Calculations on BaPd5Pb3 (space group Cmcm) (spin polarization neglected) with DFT (r2SCAN) yield a ΔHf of -0.42 eV atom⁻¹.
With r2SCAN, harmonic, we obtain for double perovskite Ba2YSbO6 (space group Fm-3m) a lowest zone-center optical phonon frequency from r2SCAN (imaginary modes shown as negative) of 26 cm⁻¹, a highest Γ-point phonon frequency without LO-TO splitting (r2SCAN) of 760 cm⁻¹, an ω_min at cell-doubling q-points (r2SCAN, negative if imaginary) of 80 cm⁻¹, a largest imaginary phonon frequency (r2SCAN, given as negative, 0 if none) of 0 cm⁻¹, a maximum phonon energy ħω_max (r²SCAN) of 760 cm⁻¹ and a mean phonon wavenumber at the r²SCAN level of 296 cm⁻¹.
With r2SCAN+rVV10, we obtain for TiSiAs (space group Pnma) a mass density of 5.32 g/cc, a ΔE vs. competing phases of 69 meV atom⁻¹, a cohesive energy of the solid of 4.92 eV atom⁻¹ and an electronic density of states at the Fermi level N(EF) of 0.49 per eV per atom.
With r2SCAN+rVV10, we obtain for HgAuSBr (space group Pbcm) a mass density of 7.46 g/cc, a ΔE vs. competing phases of 56 meV atom⁻¹ and a cohesive energy of the solid of 2.53 eV atom⁻¹.
Calculations on Si2Te3 (space group C2/m) with r2SCAN+rVV10 yield a mass density of 4.24 g/cc and a cohesive energy of the solid of 3.49 eV atom⁻¹. In the lab, Si2Te3 (hexagonal, P-31c) shows a density of 4.5 g/cm³.
Calculations on BiMnTeO6 (space group C2) with a Pourbaix diagram (r2SCAN+U, with tabulated energies of ions and oxides) yield a highest atomic fraction in aqueous or gaseous species (excluding O and H atoms) at pH 0 over the potential range 1.23 to 1.8 V of 100 %, a Pilling–Bedworth ratio for the O-containing solids formed at the material's least stable point from 1.23 to 1.8 V at pH 0 of 0.4 and a maximum aqueous decomposition free energy ΔG_pbx between 1.23 and 1.8 V at pH 0 of 0.13 eV atom⁻¹.
Calculations on Cu2CoSnSe4 (space group I-42m) with DFT-PBE yield a largest atom-resolved magnetic moment of 1.95 Bohr magnetons, a spontaneous magnetization of 0.00 T, an absolute DOS spin polarization at EF of 0.0 % and an energy gain of the FM state over the most stable alternative spin configuration of -41 meV per magnetic atom.
With hybrid DFT (HSE06), we obtain for Rb2SrSnTe4 (space group I-42m) a computed band gap of 1.87 eV.